Computed values

CsRhS2 (R-3m) | PET-MAD-S 1.6 (machine-learned potential) | G_VRH: 37.36 GPa | Young's modulus (Voigt–Reuss–Hill average): 95.12 GPa | elastic stiffness coefficient c11: 140.3 GPa | elastic stiffness coefficient c12: 44.57 GPa | elastic stiffness coefficient c13: 39.39 GPa | elastic stiffness coefficient c33: 107.5 GPa
Hf2MgN (Cmcm), on the lattice of Hf2ZnN | r2SCAN | average distance from each atom to its closest neighbor: 2.287 Å | average of the 2 shortest interatomic distances from the Mg site: 2.575 Å
H6Li2O6Pt (P-3) | r2SCAN+D3(BJ) | volume per atom: 7 Å3/atom
Ir2Zn3 (P-3m1) | PBEsol (remark: without LO-TO splitting) | highest phonon wavenumber at q = 0 (without LO–TO splitting): 269 cm-1
CaF2 (Fm-3m) | HSE06 | calculated band gap E_g: 9.4 eV; vs observed: band gap = 12.1 eV
Ga2PoS4 (I4/m) | PBEsol | volume per atom: 24 Å3/atom
AlGaHfTi (Pmmm) | PBEsol | lowest optical-branch frequency at the BZ center (negative for an imaginary mode): 137.1 cm-1
As2CsMg4P (P4/mmm), 4.5 GPa | vdW-DF-cx | lowest optical-branch frequency at the BZ center (negative for an imaginary mode): 78.05 cm-1
Mo2NbP4Ta (Pmm2) | r2SCAN | formation enthalpy: -0.9 eV per atom
Lu2S2Te (Immm) | revTPSS (remark: doubtful: it includes the strain energy of another functional's geometry) | formation enthalpy: -2.0 eV per atom
SiCl3 (R-3) | optPBE-vdW (remark: without LO-TO splitting) | highest phonon wavenumber at q = 0 (without LO–TO splitting): 592 cm-1
Ag2CuVTe4 (P-42m) | r2SCAN | lowest optical-branch frequency at the BZ center (negative for an imaginary mode): 37.38 cm-1 | lattice thermal conductivity at 300 K, averaged over x, y and z: 2.725 W m⁻¹ K⁻¹ | 300 K lattice thermal conductivity (LTC) transverse to the c axis: 2.407 W m⁻¹ K⁻¹ | c-axis κ_lat at 300 K: 3.361 W m⁻¹ K⁻¹ | directionally averaged lattice thermal conductivity at 300 K without isotope scattering: 2.744 W m⁻¹ K⁻¹
CMo2Nb (Cmcm) | PBEsol | volume per atom: 13 Å3/atom
Ag5Ba2S6Y (C2/m), +1% (010) biaxial strain | PBEsol | E(ε) − E(0): 1.532 meV atom⁻¹ | average in-plane stress (σ_xx + σ_yy)/2 (tensile > 0): 1.093 GPa
GeO4Ti (I-4m2) | HSE06+BSE | E_b^exc of the direct-exciton ground state: 0.566 eV | lowest dipole-allowed exciton energy: 3.753 eV | BSE refractive index at 589 nm: 2.292
CuGaSe2 (P42/m) | r2SCAN (remark: without LO-TO splitting) | highest phonon wavenumber at q = 0 (without LO–TO splitting): 311 cm-1; vs observed: CuGaSe2 (chalcopyrite, I-42d): highest zone-centre phonon = 273 cm⁻¹ (single crystal, E mode, Raman)
AgRh3Cu6 (Pm) | LDA | calculated band gap E_g: 0.0 eV
CaNi2O7Sn2 (I4/mmm) | SevenNet-0 (machine-learned potential) (remark: not the ground state) | G_VRH: 49.76 GPa | Young's modulus (Voigt–Reuss–Hill average): 134.6 GPa | elastic stiffness coefficient c11: 252.5 GPa | elastic stiffness coefficient c12: 130.3 GPa | elastic stiffness coefficient c13: 93.86 GPa | elastic stiffness coefficient c33: 229.8 GPa
AlNbO6Sr2 (I4/m) | optPBE-vdW (remark: doubtful) | formation enthalpy: -3.3 eV per atom
V2MoCo9 (P-3m1) | WC | N(E) within ~0.4 eV of E_F: 0.962 states/eV per atom
inverse perovskite InNSc3, -2% uniaxial strain parallel to [111] | mBEEF | volume per atom: 18 Å3/atom; vs observed: unstrained InNSc3 (Pm-3m): volume = 17.60 Å³/atom (diffraction)
AlAs4Ga2In (Pmm2), ε_biax = +2.4% in the (100) plane, all other strains zero | M08-HX | calculated minimum vertical band gap: 3.287 eV
Ce3Hg4Sr (Im-3m) | PET-OMat-S (machine-learned potential) | formation enthalpy: -0.4 eV per atom
CuNbPtRh (I-4m2) | WC | N(E) within ~0.2 eV of E_F: 0.426 states/eV per atom | mean carrier speed at the Fermi energy: 5.563 10⁵ m/s